Al2TeSe (space group R3m) by PBE0 → theoretical minimum direct band gap 2.719 eV
Cs4SnS4 (space group P-43m) by HSE06@PBE → theoretical minimum direct band gap 3.484 eV
In3GaAs4 (space group P-43m) by DFT (PBE) → theoretical density 5.270 g cm⁻³, mean nearest-neighbour distance 2.581 Å, lattice parameter a 6.082 Å, mean bond length between the As site and its 4 nearest neighbours 2.635 Å
La2CrFeO6 (space group P4/mmm) by DFT (PBE) (remark: not the ground state) → lattice parameter a 3.855 Å, cell length c 7.897 Å, theoretical density 6.817 g cm⁻³, mean nearest-neighbour distance 2.091 Å
intermetallic Ru7Pt3 (space group Amm2), +1.2% uniaxial strain along [001] by DFT (PBEsol) → longest Pt bond length in the first coordination shell 2.821 Å, mean transverse normal strain -0.310 %
Pb2SSe (space group P4/mmm) by DFT (PBEsol) (remark: doubtful: the gap is so narrow that the bands may be crossed or inverted) → theoretical energy band gap 0.07 eV; vs observed: PbS0.5Se0.5 (alloy, Fm-3m): band gap = 0.33 eV (300 K)
intermetallic NbMnIrNi (space group Pmm2), -1% uniaxial strain along [100] by DFT (PBEsol) → total magnetic moment per atom 0.00 Bohr magnetons per atom
zirconium titanium indium nitride (ZrTiInN) (space group P-6m2), -2.25% biaxial strain in the (0001) plane, other dimensions held by PW91 → electronic density of states near the Fermi level (within about 0.2 eV) 0.454 states/eV per atom
manganese cobalt nickel boride (MnCo2NiB2) (space group Cm) by PET-OMat-S (machine-learned potential) → B0 222 GPa
cadmium sulfide (CdS) (space group P6_3/mmc) by PBE0@PBE → theoretical energy band gap 2.05 eV; vs observed: CdS (phase not stated): band gap = 2.4 eV (bulk macrocrystals)
rutile GeO2 by PET-OMat-S (machine-learned potential) → B0 198 GPa; vs observed: bulk modulus = 259 GPa (tetragonal)
ordered Ga0.75Al0.25P (space group Cm) by DFT-LDA → mean bond length between the P site and its 4 nearest neighbours 2.338 Å
tantalum ruthenium oxide (TaRu3O8) (space group Cmmm) by SCAN (remark: doubtful: it includes the strain energy of another functional's geometry) → ΔEf -1.70 eV/atom
TiNaSi2O6 (space group C2/c) by DFT (PBE) → largest atomic spin magnetic moment 0.837 μB
intermetallic TiNbRu2 (space group Fm-3m) by DFT (PBEsol) (remark: doubtful) → electronic density of states near the Fermi level (within about 0.2 eV) 0.876 states/eV per atom
gallium cadmium indium oxide (GaCdInO4) (space group R3m) by DFT (PBEsol) → theoretical minimum direct band gap 0.669 eV
melonite (NiTe2) by r2SCAN+rVV10 → average volume per atom 22.7 Å³/atom; vs observed: volume = 22.94 Å³/atom (diffraction)
potassium tin sulfide (K4SnS4) (space group P-43m) by DFT (PBE) → average volume per atom 31.9 Å³/atom
zinc-blende BP (space group F-43m), -1% uniaxial strain along [111] by DFT (PBEsol) → average volume per atom 11.5 Å³/atom; vs observed: unstrained BP (F-43m): volume = 11.77 Å³/atom (diffraction)
TiZrSe4 (space group Imma) by r2SCAN meta-GGA → theoretical density 5.107 g cm⁻³, mean nearest-neighbour distance 2.599 Å, lattice parameter a 7.341 Å, b 7.631 Å, cell length c 10.56 Å, mean bond length between the Zr site and its 6 nearest neighbours 2.683 Å
magnesium zinc oxide (MgZn2O3) (space group P3m1), P3m1 order with 17% unlike pairs by DFT (PBEsol) (remark: doubtful: it includes the strain energy of another functional's geometry) → ΔE vs. P63mc order 2.043 meV atom⁻¹
Ti3SiO8 (space group Cmmm), +2.4% shear strain between [010] and [100] by GFN1-xTB (tight binding) (remark: doubtful) → CBM effective mass 3.06 m_0
CaF2-type NiSi2 by DFT-LDA → average volume per atom 12.7 Å³/atom; vs observed: volume = 13.17 Å³/atom (diffraction)
lanthanum potassium oxide (LaKO2) (space group P6_3/mmc) by DFT (PBEsol) → CBM effective mass 0.54 m_0